1. Mg2 Mn1 O4 in Cmmm: r2SCAN+U formation enthalpy -2.59 eV/atom
2. NaMoReO6 in F-43m: GGA-PBE formation enthalpy -1.87 eV/atom
3. Ir2 Se4 Zn1 in Fd3̄m: r2SCAN meta-GGA volume per atom 20.7 Å3/atom
4. CaSO4 in I41/a: GGA-PBE volume per atom 11.9 Å3/atom [measured: CaSO4 (Cmcm): volume = 12.73 Å³/atom (diffraction)]
5. Cs2SbICl5 in P4/mmm: HSEsol volume per atom 34.3 Å3/atom
6. Cr1 Fe1 Si2 Y1 in I4̄m2: r2SCAN meta-GGA volumetric mass density 5.30 g/cc, atomization energy per atom 4.86 eV/atom, DOS at the Fermi level 0.39 per eV per atom
7. Mg1 S2 Zr1 in P6₃/mmc, no spin: r2SCAN meta-GGA volume per atom 17.7 Å3/atom
8. Ir1 La1 Pb1 in P6̄2m: r2SCAN meta-GGA volume per atom 24.1 Å3/atom
9. B1 Co1 O3 in R3̄c: r2SCAN meta-GGA calculated bandgap 1.22 eV
10. Li3 Rh2 in Pnma: r2SCAN+rVV10 (remark: the magnetic order is undecided) total magnetic moment per atom 0.00 μB/atom
11. wurtzite MgTe in P63mc: HSE06 hybrid DFT calculated minimum direct energy gap 3.38 eV [measured: band gap = 3.49 eV (β, wurtzite, direct)]
12. Ca1 Cl2 O8 in Fddd, compare: mixture: GGA-PBEsol PBEsol equilibrium volume 12.06 Å3/atom, PBEsol formation energy -0.661 eV/atom [measured: Ca1 Cl2 O8 (Pbca): formation enthalpy = -737 kJ/mol (298.15 K); Ca1 Cl2 O8 (Pbca): volume = 13.46 Å³/atom (295 K, diffraction)]
13. TlBaO2Br in Cmcm: HSE06 hybrid DFT calculated minimum direct energy gap 1.84 eV, volumetric mass density 7.06 g/cc, decomposition energy ΔE_d (compound minus competing phases) 34 meV atom⁻¹
14. Co9 Ga3 Ge2 Nb5 in P4̄: r2SCAN meta-GGA total magnetic moment per atom 0.47 μB/atom
15. Cu1 F4 Sr1 in R3̄: GGA-PBE calculated bandgap 1.14 eV
16. Mn3Fe2O4F4 in R3m: r2SCAN+U formation enthalpy -2.25 eV/atom
17. Ni4 O5 in C2/m: r2SCAN+U formation enthalpy -1.01 eV/atom
18. MnMoBr5 in C2/m: r2SCAN+U+rVV10 largest local moment 4.44 μB, J_s 0.00 T, energy advantage of parallel spin alignment over the best alternative arrangement -196 meV per magnetic atom
19. I1 Ir1 Te1 in Pnma: r2SCAN+rVV10 formation enthalpy -0.21 eV/atom
20. Cr1 Mn1 O5 P1 in C2/c: a test of r2SCAN+U's magnetic order (no splitting calculated) mean altermagnetic spin-splitting energy calculated with the HSE06 hybrid functional 0.000 eV
21. Tl2Cu2SnS4 in Ibam: r2SCAN+rVV10 formation enthalpy -0.41 eV/atom
22. NaReO3 in R-3c: r2SCAN meta-GGA shear modulus G 89 GPa, E-modulus 225 GPa
23. La4 Ni4 O11 in C2/c: r2SCAN+U volumetric mass density 7.03 g/cc, decomposition energy ΔE_d (compound minus competing phases) 42 meV atom⁻¹, DOS at the Fermi level 0.01 per eV per atom
24. Rh1 Sb1 Se1 in P2₁3: HSEsol formation enthalpy -0.82 eV/atom